Calculated properties

## L12 Cu<sub>3</sub>Au in Pm-3m
r2SCANh results
ΔE<sub>f</sub>: -0.06 eV per atom
experimental value: formation enthalpy -28.45 kJ/mol (quoted from Orr)